{"formula": "skutterudite iron triantimonide", "xc": "GGA-PBE", "volume per atom [Å^3/atom]": 24.2}
{"formula": "MnO (manganese monoxide)", "sg": "#166", "case": "uniaxial strain ε = +2% along [11-20]", "xc": "GGA-PBEsol", "cell length c [Å]": 7.237, "density [g/cm^3]": 5.633, "⟨d_NN⟩ [Å]": 2.161, "shortest Mn nearest-neighbour distance [Å]": 2.161, "distance from Mn to its farthest first-shell neighbor [Å]": 2.203, "average strain perpendicular to the loading direction [%]": -0.728, "observed": "unstrained MnO (Fm-3m): density = 5.39 g/cm³ (single crystal, 298 K); unstrained MnO (rhombohedrally distorted rock salt, R-3m): a = 3.149, c = 7.591 Å (powder, neutron total scattering)"}
{"formula": "Cu₂HgSiS₄", "sg": "#82", "xc": "PET-MAD-S 1.6 (machine-learned potential)", "shear modulus (VRH average) [GPa]": 25.48, "Young's modulus (Voigt–Reuss–Hill average) [GPa]": 68.55, "C11 [GPa]": 95.43, "C12 [GPa]": 60.91, "C13 [GPa]": 64.06, "C33 [GPa]": 96.07}
{"formula": "MoSeS (molybdenum sulfoselenide)", "sg": "#12", "case": "under biaxial strain of -2% in the (100) plane", "xc": "r2SCAN+D3(BJ)", "cell length a [Å]": 26.23, "b-axis lattice constant [Å]": 3.170, "cell length c [Å]": 5.479, "density [g/cm^3]": 6.147, "⟨d_NN⟩ [Å]": 2.426, "shortest Mo nearest-neighbour distance [Å]": 2.381}
{"formula": "orthorhombic perovskite barium titanium oxide", "xc": "GW (G0W0 from PBE)", "calculated energy gap [eV]": 4.05, "observed": "BaTiO3 (perovskite, P4mm): band gap = 3.3 eV (approximate)"}
{"formula": "HfZrSnO₆", "sg": "#156", "xc": "GGA-PBE", "density [g/cm^3]": 8.031, "⟨d_NN⟩ [Å]": 2.200, "cell length a [Å]": 3.575, "cell length c [Å]": 9.047, "average distance from the Sn site to its 8 nearest neighbors [Å]": 2.221}
{"formula": "6H-rubidium magnesium trifluoride", "case": "under biaxial strain of +1.2% in the (0001) plane", "xc": "PET-OMat-S (machine-learned potential)", "volume per atom [Å^3/atom]": 14.9}
{"formula": "gahnite (zinc aluminate)", "case": "under biaxial strain of -2.4% in the (001) plane", "xc": "rSCAN", "remark": "doubtful", "directional harmonic mean hole mass ⟨1/m_h*⟩⁻¹ [m_0]": 1.010}
{"formula": "RuCoSi₄", "sg": "#166", "case": "at 10 GPa", "xc": "GGA-PBE", "calculated energy gap [eV]": 0.00}
{"formula": "Nb₃TaO₈", "sg": "#21", "case": "+0.75% [100]/[001] shear strain", "xc": "GGA-PBEsol", "⟨d_NN⟩ [Å]": 1.988, "shortest O nearest-neighbour distance [Å]": 1.958, "distance from O to its farthest first-shell neighbor [Å]": 2.212}
{"formula": "ZrTiCr₂N₄", "sg": "#10", "xc": "GGA-PBEsol", "volume per atom [Å^3/atom]": 9.5}
{"formula": "SrRu₂NbO₆", "sg": "#225", "xc": "SevenNet-0 (machine-learned potential)", "lowest Γ-point phonon frequency excluding acoustic modes (imaginary reported as negative) [cm⁻¹]": -382.2}
{"formula": "GaAlNP", "sg": "#156", "xc": "PET-OMAD-S (machine-learned potential)", "remark": "without LO-TO splitting", "highest optical phonon frequency at Γ [cm⁻¹]": 656}
{"formula": "InSn", "sg": "#166", "xc": "GGA-PBE", "density of states N(E) averaged over approximately E_F ± 0.2 eV [states/eV per atom]": 0.472, "Fermi velocity averaged over the Fermi surface [10⁵ m/s]": 13.28}
{"formula": "CdSe", "sg": "Fm-3m", "xc": "r²SCAN", "volume per atom [Å^3/atom]": 23.0, "observed": "CdSe (P63mc): volume = 28.05 Å³/atom (diffraction)"}
{"formula": "CuInNF", "sg": "#156", "xc": "r²SCAN", "volume per atom [Å^3/atom]": 15.3}
{"formula": "InGaAlAs₃", "sg": "#156", "xc": "LDA", "volume per atom [Å^3/atom]": 24.0}
{"formula": "β-germanium(IV) nitride", "sg": "#176", "case": "starting from the P63/m structure", "xc": "PET-OMAD-S (machine-learned potential)", "heat of formation [eV per atom]": -0.20, "observed": "Ge3N4 (phase not stated): formation enthalpy = -15.1 kcal/mol (298 K)"}
{"formula": "Sn₄C₃Ge", "sg": "#215", "xc": "PBE+D3(BJ)", "bulk modulus B_0 [GPa]": 89}
{"formula": "Li13Al5", "sg": "P-3m1", "xc": "GGA-PBE", "density of states N(E) averaged over approximately E_F ± 0.4 eV [states/eV per atom]": 0.363}
{"formula": "BiTiAl₂O₆", "sg": "#146", "xc": "PET-OMat-S (machine-learned potential)", "shear modulus (VRH average) [GPa]": 77.66, "Young's modulus (Voigt–Reuss–Hill average) [GPa]": 200.8, "C11 [GPa]": 312.6, "C12 [GPa]": 146.5, "C13 [GPa]": 82.43, "C33 [GPa]": 237.7}
{"formula": "rocksalt indium(III) antimonide", "sg": "#225", "xc": "LDA", "volume per atom [Å^3/atom]": 27.0, "observed": "InSb (F-43m): volume = 34.12 Å³/atom (diffraction)"}
{"formula": "half-Heusler lithium zinc nitride", "xc": "HSE", "calculated energy gap [eV]": 2.17, "observed": "band gap = 1.91 eV (at an unstated temperature)"}
{"formula": "HfSnO₄", "sg": "#65", "case": "uniaxial strain ε = +1.2% along [100]", "xc": "GGA-PBEsol", "cell length a [Å]": 6.855, "b-axis lattice constant [Å]": 6.831, "cell length c [Å]": 3.180, "density [g/cm^3]": 8.055, "⟨d_NN⟩ [Å]": 2.074, "shortest O nearest-neighbour distance [Å]": 2.073}
{"formula": "CrN", "sg": "I4/mmm", "case": "+3.6% shear strain between [100] and [001]", "xc": "GGA-PBEsol", "remark": "doubtful", "density of states N(E) averaged over approximately E_F ± 0.4 eV [states/eV per atom]": 0.651}
{"formula": "BN (boron nitride)", "sg": "#194", "xc": "GGA-PBEsol", "calculated energy gap [eV]": 1.57, "observed": "BN (hexagonal, P63/mmc): band gap = 6.4 eV (approximate)"}
{"formula": "cubic perovskite strontium titanium oxide", "xc": "PBEsol0", "calculated energy gap [eV]": 4.01, "observed": "band gap = 3.3 eV (perovskite)"}
{"formula": "BiSbSeTe2", "case": "sheet, +3% uniaxial strain along a shortest lattice vector, other dimensions held", "xc": "GGA-PBEsol", "strain energy E_s [meV/atom]": 5.393, "2D uniaxial stress σ (positive in tension) [N/m]": 1.843}
{"formula": "InGa₃O₆", "sg": "#146", "case": "biaxially strained by +2% in the (0001) plane, cell otherwise fixed", "xc": "GGA-PBEsol", "directional harmonic mean hole mass ⟨1/m_h*⟩⁻¹ [m_0]": 1.633, "strain energy E_s [meV/atom]": 11.74, "avg. in-plane stress (+ = tension) [GPa]": 9.215}
{"formula": "cubic perovskite strontium hafnium oxide", "xc": "HSE06@PBE", "calculated energy gap [eV]": 5.56, "observed": "band gap = 6.1 eV (cubic perovskite)"}
{"formula": "Cd₂HgSeTe₂", "sg": "#119", "xc": "Stillinger-Weber (force field)", "lowest Γ-point phonon frequency excluding acoustic modes (imaginary reported as negative) [cm⁻¹]": 53.89}
{"formula": "Sr₂HfRuO₆", "sg": "#87", "case": "biaxially strained by +2% in the (001) plane, cell otherwise fixed", "xc": "GGA-PBE", "density of states N(E) averaged over approximately E_F ± 0.2 eV [states/eV per atom]": 0.277, "degree of spin polarisation around E_F [%]": -98.11, "largest atomic spin magnetic moment [μB]": 1.412}